First-principles data

SrRhO$_6$I in No. 149; DFT-HSE06; cell parameter along the c axis: 5.397 angstrom; calculated density: 5.474 g cm⁻³
rhombohedral lanthanum chromite, -3% biaxial strain in the (10-10) plane; DFT-PBEsol; cell parameter along the c axis: 12.73 angstrom; calculated density: 7.224 g cm⁻³; average distance from each atom to its closest neighbor: 2.023 angstrom; shortest bond length from La to its first coordination sphere: 2.418 angstrom; longest center-to-vertex distance in the La coordination polyhedron: 2.718 angstrom; ε$_{zz}$ (z normal to the (10$\bar{1}$0) plane): 2.705 %; vs lab value: unstrained LaCrO3 (Pnma): density 6.77 g/cm³ (298 K, from lattice constants); unstrained LaCrO3 (R-3c): a = 5.53, c = 13.354 Å (diffraction)
BeZn$_2$Se$_2$Te in No. 156, +2.25% biaxial strain in the (10-10) plane; DFT-HSE06; cell parameter along the c axis: 20.14 angstrom; calculated density: 4.995 g cm⁻³; average distance from each atom to its closest neighbor: 2.406 angstrom; shortest bond length from Te to its first coordination sphere: 2.454 angstrom; longest center-to-vertex distance in the Te coordination polyhedron: 2.684 angstrom; ε$_{zz}$ (z normal to the (10$\bar{1}$0) plane): -1.529 %
CoSn$_2$ (cobalt distannide) in No. 140, -0.8% biaxial strain in the (100) plane; DFT-r2SCAN; cell parameter along the c axis: 5.388 angstrom; calculated density: 9.197 g cm⁻³; average distance from each atom to its closest neighbor: 2.698 angstrom; shortest bond length from Co to its first coordination sphere: 2.694 angstrom; longest center-to-vertex distance in the Co coordination polyhedron: 2.716 angstrom; ε$_{zz}$ (z normal to the (100) plane): 0.421 %; vs lab value: unstrained CoSn2 (C16 (CuAl2 type), I4/mcm): a = 6.361, c = 5.452 Å (X-ray diffraction)
CsLaS2 in P63/mmc; DFT-PBEsol (remark: doubtful); cell parameter along the c axis: 15.83 angstrom
Zr$_4$PtCu in No. 97, +1% biaxial strain in the (100) plane; DFT-r2SCAN; cell parameter along the c axis: 5.337 angstrom; calculated density: 8.714 g cm⁻³; average distance from each atom to its closest neighbor: 2.774 angstrom; shortest bond length from Cu to its first coordination sphere: 2.669 angstrom; longest center-to-vertex distance in the Cu coordination polyhedron: 2.858 angstrom; ε$_{zz}$ (z normal to the (100) plane): -1.243 %
NaBeAs in No. 194, -1% biaxial strain in the (10-10) plane; DFT-r2SCAN; cell parameter along the c axis: 8.800 angstrom; calculated density: 3.227 g cm⁻³; average distance from each atom to its closest neighbor: 2.493 angstrom; shortest bond length from As to its first coordination sphere: 2.190 angstrom; longest center-to-vertex distance in the As coordination polyhedron: 2.203 angstrom; ε$_{zz}$ (z normal to the (10$\bar{1}$0) plane): 0.264 %; vs lab value: unstrained NaBeAs (Ni2In type, P63/mmc): density 3.16 g/cm³ (directly measured density); unstrained NaBeAs (P63/mmc): a = 3.82, c = 8.948 Å (diffraction)
Be$_2$CuScTe$_4$ in No. 42; DFT-HSE06; cell parameter along the c axis: 12.52 angstrom; calculated density: 5.017 g cm⁻³; average distance from each atom to its closest neighbor: 2.529 angstrom
Ag$_2$Cu$_4$Pt in No. 44; DFT-r2SCAN (remark: doubtful: two programs disagree under PBEsol); cell parameter along the c axis: 19.40 angstrom
ordered Si$_{0.2}$Ge$_{0.8}$ in No. 166, +1% biaxial strain in the (11-20) plane; DFT-HSE06; cell parameter along the c axis: 49.20 angstrom; calculated density: 4.676 g cm⁻³; average distance from each atom to its closest neighbor: 2.438 angstrom; shortest bond length from Si to its first coordination sphere: 2.416 angstrom; longest center-to-vertex distance in the Si coordination polyhedron: 2.431 angstrom
infinite-layer SrCuO$_2$, -2.4% biaxial strain in the (100) plane; DFT-r2SCAN; cell parameter along the c axis: 3.366 angstrom; calculated density: 5.969 g cm⁻³; average distance from each atom to its closest neighbor: 2.085 angstrom; shortest bond length from Sr to its first coordination sphere: 2.543 angstrom; longest center-to-vertex distance in the Sr coordination polyhedron: 2.603 angstrom; ε$_{zz}$ (z normal to the (100) plane): 1.655 %; vs lab value: unstrained SrCuO2 (Cmcm): density 5.32 g/cm³ (single crystal, X-ray density); unstrained SrCuO2 (P4/mmm): a = 3.926, c = 3.432 Å (powder)
carbon dioxide-III; HSE06+D3 (remark: doubtful: two programs disagree under rev-vdW-DF2); cell parameter along the c axis: 6.561 angstrom
ZnPbSSe in R3m; DFT-PBEsol (remark: doubtful); cell parameter along the c axis: 20.10 angstrom
Ge4Si3C in R3m, -3% biaxial strain in the (11-20) plane; DFT-r2SCAN; cell parameter along the c axis: 35.85 angstrom; calculated density: 4.418 g cm⁻³; average distance from each atom to its closest neighbor: 2.175 angstrom; shortest bond length from Ge to its first coordination sphere: 2.167 angstrom; longest center-to-vertex distance in the Ge coordination polyhedron: 2.388 angstrom; ε$_{zz}$ (z normal to the (11$\bar{2}$0) plane): 1.758 %
Cd$_5$ZnS$_3$Se$_3$ in No. 156, -2.25% biaxial strain in the (10-10) plane; DFT-r2SCAN; cell parameter along the c axis: 20.23 angstrom; calculated density: 5.185 g cm⁻³; average distance from each atom to its closest neighbor: 2.517 angstrom; shortest bond length from Zn to its first coordination sphere: 2.431 angstrom; longest center-to-vertex distance in the Zn coordination polyhedron: 2.547 angstrom; ε$_{zz}$ (z normal to the (10$\bar{1}$0) plane): 2.645 %
Pd$_4$Cd$_3$Al in No. 139; DFT-r2SCAN (remark: doubtful); cell parameter along the c axis: 14.14 angstrom
Ru4CuAl5 in P4/mmm, -1.5% uniaxial strain along [100]; DFT-r2SCAN; cell parameter along the c axis: 14.62 angstrom; calculated density: 7.607 g cm⁻³; average distance from each atom to its closest neighbor: 2.552 angstrom; shortest bond length from Cu to its first coordination sphere: 2.603 angstrom; longest center-to-vertex distance in the Cu coordination polyhedron: 3.032 angstrom; mean ε$_{trans}$: 0.479 %
VSe (vanadium monoselenide) in No. 194, +2.4% biaxial strain in the (10-10) plane; DFT-r2SCAN (remark: not the ground state); cell parameter along the c axis: 6.347 angstrom; calculated density: 5.441 g cm⁻³; average distance from each atom to its closest neighbor: 2.686 angstrom; shortest bond length from Se to its first coordination sphere: 2.686 angstrom; longest center-to-vertex distance in the Se coordination polyhedron: 2.718 angstrom; ε$_{zz}$ (z normal to the (10$\bar{1}$0) plane): -1.872 %; vs lab value: unstrained VSe (NiAs type, P63/mmc): a = 3.66, c = 5.95 Å (298 K)
Sc$_5$Sb$_4$Se in No. 87, +0.75% uniaxial strain along [100]; DFT-r2SCAN; cell parameter along the c axis: 5.823 angstrom; calculated density: 5.328 g cm⁻³; average distance from each atom to its closest neighbor: 2.873 angstrom; shortest bond length from Sc to its first coordination sphere: 2.834 angstrom; longest center-to-vertex distance in the Sc coordination polyhedron: 2.952 angstrom; mean ε$_{trans}$: -0.152 %
AlB$_4$N$_5$ in No. 119, -0.5% biaxial strain in the (100) plane; DFT-HSE06; cell parameter along the c axis: 19.00 angstrom; calculated density: 3.542 g cm⁻³; average distance from each atom to its closest neighbor: 1.601 angstrom; shortest bond length from N to its first coordination sphere: 1.575 angstrom; longest center-to-vertex distance in the N coordination polyhedron: 1.590 angstrom; ε$_{zz}$ (z normal to the (100) plane): 0.137 %
AgCu$_2$BiF$_8$ in No. 82, -3.6% uniaxial strain along [110]; DFT-r2SCAN (remark: doubtful); cell parameter along the c axis: 10.55 angstrom; average distance from each atom to its closest neighbor: 1.975 angstrom; shortest bond length from Cu to its first coordination sphere: 1.895 angstrom; longest center-to-vertex distance in the Cu coordination polyhedron: 1.924 angstrom; mean ε$_{trans}$: 1.818 %
SnGe$_2$SiSe$_8$ in No. 81, +0.5% biaxial strain in the (100) plane; DFT-HSE06; cell parameter along the c axis: 9.719 angstrom; calculated density: 4.339 g cm⁻³; average distance from each atom to its closest neighbor: 2.343 angstrom; shortest bond length from Ge to its first coordination sphere: 2.358 angstrom; longest center-to-vertex distance in the Ge coordination polyhedron: 2.382 angstrom; ε$_{zz}$ (z normal to the (100) plane): -0.238 %
Ti$_5$Te$_4$ in No. 87, -1% uniaxial strain along [110]; DFT-r2SCAN; cell parameter along the c axis: 3.766 angstrom; calculated density: 6.400 g cm⁻³; average distance from each atom to its closest neighbor: 2.791 angstrom; shortest bond length from Te to its first coordination sphere: 2.776 angstrom; longest center-to-vertex distance in the Te coordination polyhedron: 2.898 angstrom; mean ε$_{trans}$: 0.301 %; vs lab value: unstrained Ti5Te4 (Ti5Te4 type, I4/m): a = 10.16, c = 3.77 Å
Ni4HfSi3 in Cmm2; DFT-PBEsol (remark: doubtful); cell parameter along the c axis: 5.573 angstrom
CdGa$_4$P$_4$S in No. 160, -0.75% biaxial strain in the (10-10) plane; DFT-HSE06; cell parameter along the c axis: 48.12 angstrom; calculated density: 4.335 g cm⁻³; average distance from each atom to its closest neighbor: 2.361 angstrom; shortest bond length from Ga to its first coordination sphere: 2.289 angstrom; longest center-to-vertex distance in the Ga coordination polyhedron: 2.372 angstrom; ε$_{zz}$ (z normal to the (10$\bar{1}$0) plane): 0.465 %
NiAs-type scandium monotelluride in No. 194, -0.5% biaxial strain in the (10-10) plane; DFT-r2SCAN; cell parameter along the c axis: 6.896 angstrom; calculated density: 5.593 g cm⁻³; average distance from each atom to its closest neighbor: 2.946 angstrom; shortest bond length from Te to its first coordination sphere: 2.946 angstrom; longest center-to-vertex distance in the Te coordination polyhedron: 2.952 angstrom; ε$_{zz}$ (z normal to the (10$\bar{1}$0) plane): 0.498 %; vs lab value: unstrained ScTe (NiAs type, P63/mmc): a = 4.12, c = 6.748 Å (298 K); unstrained ScTe (hexagonal, P63/mmc): density 5.65 g/cm³ (298 K)
LaSn2BiO6 in R-3, +1.5% uniaxial strain along [11-20]; DFT-r2SCAN; cell parameter along the c axis: 13.99 angstrom; calculated density: 6.757 g cm⁻³; average distance from each atom to its closest neighbor: 2.171 angstrom; shortest bond length from Sn to its first coordination sphere: 2.219 angstrom; longest center-to-vertex distance in the Sn coordination polyhedron: 2.254 angstrom; mean ε$_{trans}$: -0.541 %
Sr3Al2O6 in I4/mmm, +1.2% biaxial strain in the (100) plane; DFT-r2SCAN; cell parameter along the c axis: 20.46 angstrom; calculated density: 4.763 g cm⁻³; average distance from each atom to its closest neighbor: 2.050 angstrom; shortest bond length from Al to its first coordination sphere: 1.805 angstrom; longest center-to-vertex distance in the Al coordination polyhedron: 1.929 angstrom; ε$_{zz}$ (z normal to the (100) plane): -1.186 %
Mo$_2$CoPtAl$_8$ in No. 146, -4.5% biaxial strain in the (10-10) plane; DFT-r2SCAN; cell parameter along the c axis: 24.34 angstrom; calculated density: 6.577 g cm⁻³; average distance from each atom to its closest neighbor: 2.518 angstrom; shortest bond length from Al to its first coordination sphere: 2.427 angstrom; longest center-to-vertex distance in the Al coordination polyhedron: 3.078 angstrom; ε$_{zz}$ (z normal to the (10$\bar{1}$0) plane): 4.548 %
RbK2Cu3P2 in R-3m, +1.5% uniaxial strain along [11-20]; DFT-HSE06; cell parameter along the c axis: 20.04 angstrom; calculated density: 3.510 g cm⁻³; average distance from each atom to its closest neighbor: 2.701 angstrom; shortest bond length from Cu to its first coordination sphere: 2.252 angstrom; longest center-to-vertex distance in the Cu coordination polyhedron: 2.253 angstrom; mean ε$_{trans}$: -0.433 %
Ni$_{12}$AlP$_3$ in No. 123, -1.6% biaxial strain in the (100) plane; DFT-r2SCAN; cell parameter along the c axis: 13.67 angstrom; calculated density: 8.296 g cm⁻³; average distance from each atom to its closest neighbor: 2.382 angstrom; shortest bond length from Ni to its first coordination sphere: 2.322 angstrom; longest center-to-vertex distance in the Ni coordination polyhedron: 2.530 angstrom; ε$_{zz}$ (z normal to the (100) plane): 1.731 %
Y$_4$PdAu$_2$Zn in No. 166, +1% uniaxial strain along [11-20]; DFT-r2SCAN; cell parameter along the c axis: 24.59 angstrom; calculated density: 8.453 g cm⁻³; average distance from each atom to its closest neighbor: 3.030 angstrom; shortest bond length from Pd to its first coordination sphere: 3.003 angstrom; longest center-to-vertex distance in the Pd coordination polyhedron: 3.085 angstrom; mean ε$_{trans}$: -0.320 %